Computed values

NaInZrF6 (P312); DFT-r2SCAN (remark: doubtful: two programs disagree under PBEsol); lattice constant c: 5.565 Å
Nb3Au2 (I4/mmm), +3% uniaxial strain along [100]; DFT-r2SCAN; lattice constant c: 15.19 Å; density: 12.54 g/cm³; mean distance to the nearest neighbour: 2.853 Å; shortest distance from Au to its first shell of neighbours: 2.850 Å; longest distance from Au to its first shell of neighbours: 3.504 Å; mean transverse strain: -1.116 %; vs experiment: unstrained Nb3Au2 (I4/mmm): a = 3.38, c = 15.18 Å (diffraction)